When unstrained HfPbO3 (perovskite, Pbam) is measured, the band gap is 3.4 eV (optical measurement).
Q: What does PBE0 give for cubic HfPbO3 (Pm-3m, No. 221) (lattice parameters set to PbTiO3 values)?
A: The calculated band gap is 4.14 eV.

Task: estimate the GGA-PBE result for PdSe2 (Pa-3).
Answer: E_f -0.26 eV atom⁻¹

Q: What does LDA+SOC give for hexagonal CdSiS2 (P-6m2, No. 187) (remark: doubtful)?
A: The electronic DOS in a window of about ±0.2 eV centered on the Fermi energy is 0.051 states/eV per atom.

Task: estimate the GGA-PBEsol result for hexagonal CdAgN (P6_3/mmc, No. 194) (remark: doubtful).
Answer: electronic DOS in a window of about ±0.2 eV centered on the Fermi energy 0.160 states/eV per atom

Q: What does GGA-PBEsol give for trigonal Al2PtCo (P3m1, No. 156)?
A: The ρ_calc is 9.188 g/cm^3, the mean nearest-neighbour distance is 2.479 Å, the a-axis length is 2.802 Å, the c-axis lattice parameter is 24.56 Å and the mean bond length between the Pt site and its 12 nearest neighbours is 2.744 Å.

Task: estimate the PBE+D3(BJ) result for orthorhombic NiTa2S5 (Cmcm, No. 63) (under biaxial strain of +0.5% in the (010) plane).
Answer: cell volume per atom 19.1 A^3/atom

Task: estimate the rev-vdW-DF2 result for hexagonal GeZnSSe (P-6m2, No. 187).
Answer: ρ_calc 3.837 g/cm^3, mean nearest-neighbour distance 2.434 Å, a-axis length 3.891 Å, c-axis lattice parameter 16.44 Å and mean bond length between the Ge site and its 3 nearest neighbours 2.541 Å

Task: estimate the GGA-PBE result for hexagonal WC (P-6m2, No. 187).
Answer: electronic DOS in a window of about ±0.2 eV centered on the Fermi energy 0.148 states/eV per atom

Task: estimate the DFT-LDA result for hexagonal WPBr (P-6m2, No. 187).
Answer: electronic DOS in a window of about ±0.2 eV centered on the Fermi energy 0.808 states/eV per atom

Task: estimate the PET-OMat-S (machine-learned potential) result for trigonal Sc2BN3 (P-3m1, No. 164) (remark: without LO-TO splitting).
Answer: top zone-centre optical mode 731 cm^-1

Q: What does PET-OMat-S (machine-learned potential) give for FeCoB2 (P21/m) (+1.6% biaxial strain in the (001) plane)?
A: The strain energy is 5.779 meV atom⁻¹ and the direction-averaged in-plane stress σip (positive for tension) is 7.333 GPa.

Q: What does SevenNet-0 (machine-learned potential) give for LuKTe2 (I4/mcm)?
A: The E_f is -1.19 eV atom⁻¹.

Q: What does B3LYP give for tetragonal TiPbO2S (P4/mmm, No. 123) (lattice parameters set to CaTiO2S values)?
A: The calculated direct band gap is 1.019 eV.

Task: estimate the GGA-PBE result for Zn4PtSeTe4 (P4mm) (remark: doubtful).
Answer: electronic DOS in a window of about ±0.2 eV centered on the Fermi energy 0.363 states/eV per atom

Task: estimate the PET-OMAD-S (machine-learned potential) result for B4AsPN2 (P-42m).
Answer: lowest ω_opt(Γ) (< 0 if imaginary) 273.6 cm^-1

Task: estimate the r2SCAN meta-GGA result for NiCu2Sn (P-6m2).
Answer: electronic DOS in a window of about ±0.2 eV centered on the Fermi energy 0.579 states/eV per atom and ⟨vF⟩ 5.938 10⁵ m/s